First-principles data

* CdS<sub>4</sub>Zn<sub>3</sub> [#215]: r2SCAN+D4 volume 21 Å³ per atom
* RbNaBr2 [P4/nmm]: r²SCAN volume 37 Å³ per atom
* Nb2O5 [Ama2]: HSE03 volume 23 Å³ per atom [observed: Nb2O5 (C2/c): volume 11.91 Å³/atom (diffraction)]
* AlBP<sub>2</sub> [#156], -2% uniaxial strain along [11-20]: GGA-PBEsol volume 16 Å³ per atom
* AlGaAsSb [R3m]: GGA-PBEsol volume 26 Å³ per atom
* Ti4InC2As [P-6m2]: HSE volume 14 Å³ per atom
* C<sub>4</sub>SiTaZr<sub>2</sub> [#156]: GGA-PBEsol volume 14 Å³ per atom
* HSe<sub>2</sub>Ta [#8]: rev-vdW-DF2 volume 17 Å³ per atom